Calculated properties

Task: estimate the r2SCAN result for SrMn2AsN2 (P-1).
Answer: electrons per atom (filled shells, N 2p) 4.3 and band centre from the valence band top (filled shells, N 2p) -4.12 eV

Q: What does r2SCAN with HSE06 band edges give for interstitial Ba in BaZn2(PO4)2 (P21/c) (in the growth that favours it most) (remark: further charges may be stable)?
A: The formation energy with Fermi level in mid gap is 1.05 eV.

Q: What does r2SCAN+rVV10 give for CdNpCl6 (C2/m)?
A: The calculated layer band gap is 1.77 eV and the calculated layer band gap with spin-orbit coupling is 1.58 eV.

Q: What does r2SCAN give for monoclinic Pd-Pt-Al compound Pd8PtAl2 (C2/m, #12)?
A: The field gradient Vzz (Pt) is -10.0 ×10²¹ V/m² and the field gradient's asymmetry (Pt) is 0.10.

Task: estimate the r2SCAN result for Co3Rh2Pt2 (C2/m).
Answer: field gradient Vzz (Pt) 1.62 ×10²¹ V/m² and field gradient's asymmetry (Pt) 0.47

Q: What does r2SCAN give for orthorhombic Hf-Ni-Au compound HfNiAu (Cmcm, #63)?
A: The field gradient Vzz (Hf) is -1.72 ×10²¹ V/m², the field gradient's asymmetry (Hf) is 0.28, the quadrupole coupling size (Hf) is 140 MHz and the highest NQR line (Hf) is 29.8 MHz.

Task: estimate the r2SCAN+rVV10 result for orthorhombic HgCu2SiTe2Se2 (Fmm2, #42).
Answer: rms displacement along one axis at 298 K (Cu) 0.139 Å, rms displacement along one axis at 298 K (Hg) 0.170 Å, rms displacement along one axis at 298 K (Si) 0.099 Å, rms displacement along one axis at 298 K (Te) 0.109 Å and rms displacement along one axis at 298 K (Se) 0.112 Å

Q: What does r2SCAN give for orthorhombic LaPtZn2Ge (lanthanum platinum zinc germanide) (Imm2, #44)?
A: The field gradient Vzz (Pt) is 11.0 ×10²¹ V/m² and the field gradient's asymmetry (Pt) is 0.36.

Task: estimate the r2SCAN result for the 197Au Mössbauer resonance in tetragonal Y-Cu-Au-Ga compound Y2Cu4AuGa3 (P-4m2, #115).
Answer: quadrupole splitting (Au) -1.11 mm/s, field gradient Vzz (Au) -10.5 ×10²¹ V/m² and field gradient's asymmetry (Au) 0.00

Q: What does r2SCAN give for rhombohedral Hf-Cu-Au compound HfCu2Au2 (R-3m, #166)?
A: The field gradient Vzz (Au) is 4.56 ×10²¹ V/m², the field gradient's asymmetry (Au) is 0.00, the quadrupole coupling size (Au) is 60.3 MHz and the highest NQR line (Au) is 30.2 MHz.

Task: estimate the GW (G0W0 from r2SCAN) result for orthorhombic AgAlTe2 (silver aluminum telluride) (Pmn21, #31).
Answer: calculated least direct gap 1.06 eV, calculated band gap with spin-orbit coupling 0.97 eV and calculated least direct gap with spin-orbit coupling 1.02 eV
In the lab, AgAlTe2 (chalcopyrite, I-42d) shows a band gap of 2.2 eV. In the lab, AgAlTe2 (I-42d) shows a band gap of 2.27 eV (300 K, room-temperature measurement quoted from Tell et al.).

Q: What does r2SCAN give for trigonal Y-Pd-Pt-Al compound YPdPtAl (P-3m1, #164)?
A: The field gradient Vzz (Pt) is -3.53 ×10²¹ V/m² and the field gradient's asymmetry (Pt) is 0.00.

Q: What does HSE06 + spin-orbit coupling give for tetragonal Ca3BN3 (P4/mmm, #123)?
A: The undoped Seebeck coefficient (600 K) is -340 μV/K.

Task: estimate the r2SCAN + spin-orbit coupling result for tetragonal Y-V-Ir compound YV2Ir2 (I4/mmm, #139).
Answer: magnetic anisotropy constant -1.90 MJ/m³ and magnetic anisotropy energy -0.53 meV per magnetic atom

Q: What does r2SCAN + spin-orbit coupling give for tetragonal GdYP2O8 (I-4m2, #119)?
A: The magnetic anisotropy constant is 0.045 MJ/m³ and the magnetic anisotropy energy is 0.041 meV per magnetic atom.

Q: What does r2SCAN give for rhombohedral Sr3ScIrO6 (strontium scandium iridium oxide) (R-3c, #167)?
A: The field gradient Vzz (Ir) is 4.58 ×10²¹ V/m², the field gradient's asymmetry (Ir) is 0.00, the quadrupole coupling size (Ir) is 90.4 MHz and the highest NQR line (Ir) is 45.2 MHz.